Computed values

1. Li2MoAgB4 [P-6m2]: PET-MAD, harmonic (on a structure that the potential relaxed and DFT didn't) frequency of the softest zone-centre optic mode with a machine-learning interatomic potential (negative when imaginary) 44 1/cm, highest Γ-point phonon frequency without LO-TO splitting (machine-learning potential) 852 1/cm, lowest cell-doubling zone-boundary phonon frequency (MLIP, imaginary modes shown as negative) 28 1/cm, imaginary soft-mode frequency from an ML potential (most negative value, 0 if none) 0 1/cm, MLIP maximum phonon frequency 926 1/cm, average phonon frequency from a machine-learning interatomic potential 452 1/cm
2. trigonal LiYP2S6 [P-31c]: r²SCAN+D4 cell volume per atom 22.3 Å^3/atom
3. ScBr2O4(ClO2) [C2]: LDA formation energy per atom -0.86 eV per atom
4. vulcanite CuTe [Pmmn]: r²SCAN, for the best-conducting or the mean polarisation energy of the first plasmon for the polarisation of highest conductivity or averaged over polarisations 2.62 eV
5. Ca2Pt3Ge [R-3m]: r²SCAN magnetization M 0.00 Bohr magnetons per atom
6. orthorhombic LuSeCl [Pbcn]: r²SCAN+D4 magnetization M 0.00 Bohr magnetons per atom
7. monoclinic NaCa2SiN3 [C2/m]: DD-r²SCANH lowest direct band-to-band transition energy minus band gap in DD-r2SCANH 0.15 eV
8. hexagonal RhSeBr [P63mc]: optB86b-vdW formation energy per atom -0.43 eV per atom
9. orthorhombic SiSe2 [Ibam]: r²SCAN+rVV10 highest Γ-point phonon frequency without LO–TO splitting 505 1/cm, dominant Raman peak position (120–400 cm⁻¹ window) 244 1/cm, Raman efficiency of the most intense line between 120 and 400 cm⁻¹ 1784.8 10⁻⁹ per cm and steradian, Raman efficiency summed over all non-longitudinal modes between 120 and 400 cm⁻¹ 2196.6 10⁻⁹ per cm and steradian, integrated intensity of the strongest Raman peak between 120 and 400 cm⁻¹ relative to the whole spectrum 52 %; vs experiment: highest zone-centre phonon 515 cm⁻¹ (bulk chain structure of edge-sharing tetrahedra, Raman)
10. orthorhombic Tl2ZnAlTe5 (thallium zinc aluminum telluride) [Imm2]: r²SCAN+rVV10 formation energy per atom -0.35 eV per atom
11. orthorhombic Ru-Al compound RuAl2 [Fddd]: r²SCAN calculated Eg (direct) 1.32 eV
12. Li3AlSb2 [Ibam]: r²SCAN+rVV10 min. optical phonon freq. (Γ point) 53 1/cm, highest zone-centre phonon wavenumber with the longitudinal-optical (LO) correction 412 1/cm